alpha-PdSn2 / r²SCAN / formation energy -0.33 eV atom⁻¹ [measured: formation enthalpy -150 kJ/mol, or -0.518 eV per atom (at 300 K, by direct drop calorimetry)]
Cr2GeO6 (Pmn21) / r²SCAN / formation energy -2.05 eV atom⁻¹
ordered NiGe0.5Si0.5 (P2_1/m) / PBEsol / formation energy -0.48 eV atom⁻¹
chromium molybdenum oxide Cr3Mo2O12 (Pbcn) / r²SCAN / formation energy -2.13 eV atom⁻¹
platinum copper germanide Pt14CuGe (P4/mmm) / r²SCAN / formation energy -0.10 eV atom⁻¹
Co-Pt-Ga compound Co3Pt7Ga2 (Immm) / r²SCAN / formation energy -0.33 eV atom⁻¹
CaCu3Al2Ta2O12 (Pn-3) / r²SCAN / formation energy -2.50 eV atom⁻¹
Li2PbGeTe4 (I-42m) / PBEsol / formation energy -0.44 eV atom⁻¹
LaBiInGaO6 (Pc) / HSE06 / formation energy -2.03 eV atom⁻¹
lutetium uranium hafnium oxide Lu2UHfO8 (I-4) / HSE06 / formation energy -3.54 eV atom⁻¹
Pt2Br3F5 (P2/c) / r2SCAN+rVV10 / formation energy -1.06 eV atom⁻¹
potassium silver vanadium sulfide KAg2VS4 (I-42m) / r²SCAN / formation energy -0.78 eV atom⁻¹
NaLi2Tl3Cu2In2S10 (C2) / r²SCAN / formation energy -0.71 eV atom⁻¹
Mn2GaCrS4 (P-3m1) / r²SCAN / formation energy -0.85 eV atom⁻¹
yttrium zirconium niobium oxide YZrNbO6 (P2/c) / r²SCAN / formation energy -3.53 eV atom⁻¹
Li2NbPN4 (Pc) / r²SCAN / formation energy -0.99 eV atom⁻¹
AgSbSe2 (P4/mmm) / r2SCAN+rVV10 / formation energy -0.16 eV atom⁻¹ [measured: AgSbSe2 (Fm-3m): formation enthalpy -91 kJ/mol (298 K, EMF)]
V2GaAl20 (Fd-3m) / r²SCAN / formation energy -0.08 eV atom⁻¹
cesium thorium tin phosphide CsThSnP3 (Cmcm), ISPIN = 1 / r²SCAN / formation energy -0.47 eV atom⁻¹
Cs12Ag5CuSnTa5Te20Se4 (F222) / r2SCAN+rVV10 / formation energy -0.80 eV atom⁻¹
TlIn3O3(OH)5F (Pmn21) / HSE06+D3 / formation energy -1.38 eV atom⁻¹
GdCu8Cd3AlSn3Se4S12 (Pm) / r²SCAN / formation energy -0.66 eV atom⁻¹
stillwellite-type calcium borophosphate / r²SCAN / formation energy -2.87 eV atom⁻¹
Ta-Ni-Ru compound TaNi2Ru (Cmcm) / r²SCAN / formation energy -0.32 eV atom⁻¹